Calculated properties

Compound & Space group & Case & Method & Remark & Result & expt. \\
\hline
Be$_3$HgTe$_4$ & P-43m, no. 215 & +3% biaxial strain in (110), no Poisson relaxation & DFT-LDA & doubtful & static dielectric constant 11.8 & - \\
ThCr2Si2-type BaRu$_2$As$_2$ & - & - & DFT (PBEsol) & - & resistivity at 300 K 26.1 μΩ cm & resistivity = 170 μΩ cm (polycrystal, 310 K, DC four-probe) \\
ScTiP2 & I41/amd & - & r2SCAN+SOC & - & density of states within about 0.2 eV of the Fermi level 0.442 states/eV per atom & - \\
Ge4P5N3 & R3 & - & optB88-vdW & doubtful: the cell and its end members may not have kept one structure & energy of mixing from GeN2 and GeP2 in the Pa-3 structure 130.8 meV/atom & - \\
ScZrAl & I4mm & - & DFT (PBEsol) & - & bulk modulus 89 GPa & - \\
CdHgZn2TeSe3 & Cm & - & DFT (PBEsol) & - & bulk modulus 54 GPa & - \\
Ba$_2$C$_2$Te & C2/m, no. 12 & - & HISS & - & bulk modulus 36 GPa & - \\
Cu2ZnSnSe4 & I-42m & - & PET-OMAD-S (machine-learned potential) & without LO-TO splitting & highest zone-center phonon 222 cm-1 & Cu2ZnSnSe4 (I-4): highest zone-centre phonon = 236 cm⁻¹ (powder, Raman) \\
ordered In$_{0.25}$Ga$_{0.75}$As$_{0.5}$Sb$_{0.5}$ & R3m, no. 160 & - & TASK & - & calculated band gap 0.15 eV & - \\
Mg3Y & Pm-3m & - & DFT (PBEsol) & without LO-TO splitting & highest zone-center phonon 228 cm-1 & - \\
GeSe & Pmn2$_1$, no. 31 & - & rVV10 & - & lowest optical phonon at the zone centre (negative if imaginary) 46.54 cm⁻¹ & - \\
Cu₂ScAlS₄ & I4̄2m & - & DFT (PBEsol) & - & lowest optical phonon at the zone centre (negative if imaginary) 66.54 cm⁻¹; mean electronic relative permittivity 7.851; long-wavelength refractive index (mean over directions) 2.802 & - \\
ordered CaHf$_{1.5}$Zr$_{0.5}$Ir$_2$ & C222, no. 21 & - & AM05 & doubtful: it includes the strain energy of another functional's geometry & formation energy -0.65 eV/atom & - \\
InGeGaTe$_3$ & I4mm, no. 107 & (100) biaxial strain, ε = +2% & DFT (PBEsol) & - & volume 27.5 Å³/atom & - \\
TaW$_5$ & Cmmm, no. 65 & -2.4% [001] uniaxial strain & AM05 & - & density of states within about 0.2 eV of the Fermi level 0.362 states/eV per atom & - \\
ordered Nb$_{0.5}$Ta$_{0.5}$Al$_3$ & P4/mmm, no. 123 & - & HSE06 hybrid DFT & - & calculated band gap 0.00 eV & - \\